Calculated properties

1. 1T-hafnium disulfide (space group P-3m1, no. 164): PBE+D3(BJ) shear modulus (Hill average) 28.56 GPa, Young's modulus (Hill average) 69.18 GPa, elastic constant C11 145.2 GPa, elastic constant C12 26.81 GPa, elastic constant C13 8.51 GPa
2. monoclinic RbYAl8 (space group C2/m, no. 12), +1% biaxial strain parallel to (010): LDA volume 21.0 Å³/atom
3. hexagonal tungsten mononitride (space group P6_3/mmc, no. 194): r²SCAN density of states within about 0.2 eV of the Fermi level 0.373 states/eV per atom, mean Fermi velocity 8.529 10⁵ m/s
4. orthorhombic CoNiF4 (space group Cmmm, no. 65), +3.6% biaxial strain parallel to (001): GGA-PBE volume 12.2 Å³/atom
5. MnP-type nickel monosilicide: GGA-PBEsol lattice constant a 5.119 Å, lattice constant b 3.350 Å, lattice constant c 5.508 Å, density 6.102 g/cm³, mean distance to the nearest neighbour 2.265 Å, shortest distance from Si to its first shell of neighbours 2.265 Å [observed: a = 5.182, b = 3.334, c = 5.619 Å (powder X-ray diffraction, on the paper's own axes), density 5.92 g/cm³]
6. Ga2AlP3 (space group P3m1), +2% uniaxial strain along [0001]: GFN1-xTB (tight binding) volume 22.4 Å³/atom
7. ZrVS4 (space group P-6m2), on the lattice of ZrMoS4: PBE+D3(BJ) mean distance to the nearest neighbour 2.465 Å, mean distance from the V site to its 6 nearest neighbours 2.406 Å
8. NbWS3Se (space group P3m1), -1% biaxial strain in the (0001) plane: PBE+D3(BJ) strain normal to the (0001) plane 0.312 %
9. hexagonal titanium aluminide (space group P-6m2, no. 187), +1.6% biaxial strain parallel to (11-20), zero out-of-plane strain: GGA-PBE (remark: without LO-TO splitting) highest zone-center phonon 314 cm-1
10. hexagonal WAlN2 (space group P6_3/mmc, no. 194): PET-MAD-S 1.6 (machine-learned potential) shear modulus (Hill average) 188.9 GPa, Young's modulus (Hill average) 473.7 GPa, elastic constant C11 581.2 GPa, elastic constant C12 203.3 GPa, elastic constant C13 141.8 GPa, elastic constant C33 762.2 GPa
11. tetragonal RuRh2Co2 (space group I4/mmm, no. 139): GGA-PBE volume 12.9 Å³/atom
12. monoclinic Sc2Al3B3N8 (space group Pm, no. 6): r²SCAN shortest distance from Sc to its first shell of neighbours 2.006 Å, longest distance from Sc to its first shell of neighbours 2.278 Å
13. NaYC2O6 (space group C2): MACE-MPA-0 (machine-learned potential) bulk modulus 52 GPa
14. tetragonal Tm2NiAl12 (space group P4/nbm, no. 125): GGA-PBE volume 18.5 Å³/atom
15. monoclinic TiSiC2 (space group Cm, no. 8), under 1.5 GPa pressure: r²SCAN volume 11.6 Å³/atom
16. tetragonal RuCoSnAl (space group P4mm, no. 99), -1% biaxial strain parallel to (001): GGA-PBE volume 14.2 Å³/atom
17. trigonal SiGe (space group P-3m1, no. 164): PET-OMAD-S (machine-learned potential) volume 21.2 Å³/atom
18. trigonal Cs2LiFeF6 (space group P-3m1, no. 164): HSEsol calculated band gap 4.95 eV
19. trigonal Sr2H3I (space group P-3m1, no. 164), uniaxial strain ε = -1% along [1-100]: PET-OMat-S (machine-learned potential) volume 20.0 Å³/atom
20. hexagonal EuCuP (space group P6_3/mmc, no. 194): SevenNet-l3i5 (machine-learned potential) volume 19.6 Å³/atom
21. cubic HfTaW4 (space group F-43m, no. 216): vdW-DF-C09 density of states within about 0.2 eV of the Fermi level 0.462 states/eV per atom
22. cubic MnFeCoGa (space group F-43m, no. 216): GGA-PBEsol formation energy -0.15 eV/atom
23. tetragonal HZO (space group P-4m2, no. 115), uniaxial strain ε = +1% along [100]: GGA-PBE (remark: doubtful) hole mass (harmonic mean over directions) 1.262 m_e
24. trigonal MgZn2O3 (space group P3m1, no. 156): MACE-MPA-0 (machine-learned potential) bulk modulus 128 GPa
25. monoclinic Hf2ZrTiO8 (space group Cm, no. 8), under 2 GPa pressure: PET-OMat-S (machine-learned potential) volume 13.5 Å³/atom
26. rhombohedral chromium silicon telluride (space group R-3, no. 148): LDA largest spin moment on one atom 2.824 μB [observed: ordered moment 2.86 μB (layered rhombohedral, single crystal, for Cr, 2 K, dc magnetization)]
27. tetragonal Mn2Ni3Zn (space group P4/mmm, no. 123): MACE-MPA-0 (machine-learned potential) bulk modulus 150 GPa
28. rhombohedral InAlNSb (space group R3m, no. 160): LDA (remark: doubtful) mean Fermi velocity 4.546 10⁵ m/s
29. cubic Na3OCl, at the lattice parameters of Na3OBr: r²SCAN (remark: doubtful) hole mass (harmonic mean over directions) 2.025 m_e
30. orthorhombic BaSrZrTiO6 (space group Pmm2, no. 25): GGA-PBEsol (remark: doubtful) hole mass (harmonic mean over directions) 1.409 m_e
31. TaGe (space group F-43m): SCAN density of states within about 0.2 eV of the Fermi level 0.686 states/eV per atom, mean Fermi velocity 4.391 10⁵ m/s
32. tetragonal BaPbSr2Hf4O12 (space group I4/mmm, no. 139): r²SCAN calculated smallest direct gap 4.319 eV